Calculated properties

anti-CdCl2-type Cs₂O, biaxial ε_∥ = +3%, (0001) plane / PBEsol / volume 35.0 Å³/atom; vs experiment: unstrained Cs2O (R-3m): volume 33.10 Å³/atom (diffraction)
V9Nb4 in R-3m / PET-OMat-S (machine-learned potential) (remark: without LO-TO splitting) / highest zone-center phonon frequency 339 cm-1
AlGaSe₂Te₂Zn in #5 / PET-OMat-S (machine-learned potential) (remark: without LO-TO splitting) / highest zone-center phonon frequency 326 cm-1
Ba₂O₆SrW in #12, biaxial ε_∥ = +0.75%, (010) plane / HSE06 / calculated band gap 4.30 eV